Calculated properties

[PET-OMat-S (machine-learned potential)] Cu3PBi (Pmm2): average volume per atom = 18 Å³/atom
[SCAN] RuFe2Ni (P4/mmm): magnetization M = 2.0 μB/atom
[r²SCAN] CsKAu2 (P4/mmm) (remark: doubtful: it includes the strain energy of another functional's geometry): ΔHf = -0.3 eV per atom
[GGA-PBEsol] ZrSnTe4 (P-4m2): average volume per atom = 31 Å³/atom
[GGA-PBE] LuInAl2O6 (Cm) (remark: doubtful: it includes the strain energy of another functional's geometry): ΔHf = -2.7 eV per atom
[PET-OMat-S (machine-learned potential)] Hf3TiN2 (Cc): Hill shear modulus = 110.4 GPa, modulus of elasticity (Hill average) = 276.8 GPa
[GGA-PBEsol] cubic BaZrO3 (Pm-3m): average volume per atom = 15 Å³/atom; vs expt.: volume = 14.73 Å³/atom (diffraction)
[HSE] Li2GaAlGe2 (R3m): theoretical min. direct gap = 0.614 eV